Computed values

PBEsol predicts that Pd₂BC₂ (I4/mmm, no. 139) (remark: without LO-TO splitting) has a highest zone-center phonon frequency of 1541 cm-1.

PET-OMAD-S (machine-learned potential) predicts that rock-salt zirconium(IV) carbide (Fm3̄m, no. 225) ((001) biaxial strain, ε = +0.75%) has an energy relative to the unstrained cell of 2.398 meV/atom and a mean in-plane stress, positive in tension of 4.038 GPa.

MS2 predicts that WAs (I41md) (on the lattice of NbAs) has a density of states within about 0.2 eV of the Fermi level of 0.702 states/eV per atom and a mean Fermi velocity of 3.804 10⁵ m/s.

PBEsol predicts that AlB2-type YB2 (P6/mmm) has a phonon-limited resistivity at 300 K of 12.9 μΩ cm. In experiments on it, the resistivity is 39 μΩ cm (298 K).

PBEsol on HSE06 bands with spin–orbit coupling predicts that B3 zinc monoxide ((001) biaxial strain, ε = +1%) has an electron mobility at 300 K (mean over directions) of 314.3 cm²/(V s), an electron mobility at 300 K (in the strained plane, on average) of 313.5 cm²/(V s) and an electron mobility at 300 K (normal to the strained plane) of 315.9 cm²/(V s). When unstrained ZnO (zincite, P63mc) is measured, the electron mobility is 200 cm²/(V s) (lattice mobility).

PBEsol gives C11b TaNi₂ (remark: without LO-TO splitting) a highest zone-center phonon frequency of 257 cm-1.

PBEsol gives BN (F-43m) (+1% biaxial strain in the (110) plane) a lowest optical phonon at the zone centre (negative if imaginary) of 1009 cm⁻¹, a mean lattice thermal conductivity at 300 K of 787.6 W/(m K) and a mean lattice thermal conductivity at 300 K with a single isotope of each element of 1676 W/(m K). As measured, unstrained BN (cubic, F-43m) has a thermal conductivity of 6 W/(cm K) (polycrystal).

PBE gives dolomite-type CdMgC2O6 (R-3) a volume of 10.7 Å³/atom. Experiment gives CdMgC2O6 (R-3) a volume of 10.30 Å³/atom (diffraction).

LDA gives VNbCN (R3m, no. 160) a formation energy of -0.99 eV/atom.

PBEsol gives löllingite-type ruthenium diarsenide ((100) biaxial strain, ε = -2.25%) a longest distance from Ru to its first shell of neighbours of 2.458 Å and a strain normal to the (100) plane of 1.618 %.

PBEsol predicts that L12 AuPd₃ (Pm3̄m, no. 221) has a density of states within about 0.2 eV of the Fermi level of 1.255 states/eV per atom, a mean Fermi velocity of 2.962 10⁵ m/s, a shear modulus (Hill average) of 54.94 GPa, a Young's modulus (Hill average) of 150.9 GPa, an elastic constant C11 of 237.5 GPa and an elastic constant C12 of 178.2 GPa.

PET-OMat-S (machine-learned potential) gives TiSi2C3 (I-4m2) a bulk modulus of 184 GPa.

PBEsol gives B1 titanium(IV) carbide a density of states within about 0.2 eV of the Fermi level of 0.150 states/eV per atom, a mean Fermi velocity of 5.642 10⁵ m/s, a shear modulus (Hill average) of 188.0 GPa, a Young's modulus (Hill average) of 456.7 GPa, an elastic constant C11 of 555.6 GPa and an elastic constant C12 of 122.1 GPa. Experimentally, it has a shear modulus of 186 GPa (single crystal, 298 K, carbon-deficient, C/Ti 0.91), a Young's modulus of 440 GPa, a C11 of 513 GPa (halite, single crystal) and a C12 of 113 GPa.

PBEsol gives delta-HAlO₂ (Pmn2₁, no. 31) (+3% biaxial strain in (001), no Poisson relaxation) a calculated smallest direct gap of 5.307 eV.

non-SCC DFTB+LJ (tight binding) predicts that diamond (carbon) (remark: doubtful: it includes the strain energy of another functional's geometry) has an energy relative to the P63/mmc structure of 218.2 meV/atom.

PBE predicts that Ti₂Mo (P3̄m1, no. 164) (keeping the W₂Mo lattice) has a density of states within about 0.2 eV of the Fermi level of 1.383 states/eV per atom and a mean Fermi velocity of 2.693 10⁵ m/s.

PET-MAD-S 1.6 (machine-learned potential) predicts that TiP-type zirconium monoarsenide (P6₃/mmc, no. 194) ((0001) biaxial strain, ε = -1%) has an energy relative to the unstrained cell of 1.581 meV/atom and a mean in-plane stress, positive in tension of -1.224 GPa.

r²SCAN gives lithium scandium oxide (I4₁/amd, no. 141) a volume of 10.2 Å³/atom.

r²SCAN gives C15 CaNi₂ a volume of 15.0 Å³/atom.

PBEsol gives Al2PAs (R3m) an elastic constant C33 of 153.4 GPa, an elastic constant C44 of 37.31 GPa, a Poisson's ratio (Hill average) of 0.273, a Vickers hardness (empirical estimate) of 6.406 GPa, a longitudinal speed of sound in a polycrystal of 6.657 km/s and a transverse speed of sound in a polycrystal of 3.721 km/s.

r²SCAN gives TiAlRu₂ (P4/mmm, no. 123) a formation energy of -0.83 eV/atom.

PET-MAD-S 1.6 (machine-learned potential) gives HfNbC (R3m, no. 160) a volume of 15.1 Å³/atom.

r²SCAN predicts that tungsten monoboride (P6̄m2, no. 187) has a volume of 11.4 Å³/atom. When WB (I41/amd) is measured, the volume is 10.27 Å³/atom (diffraction).

r2SCAN+D4 predicts that InAlSb2 (P-4m2) has a volume of 31.9 Å³/atom.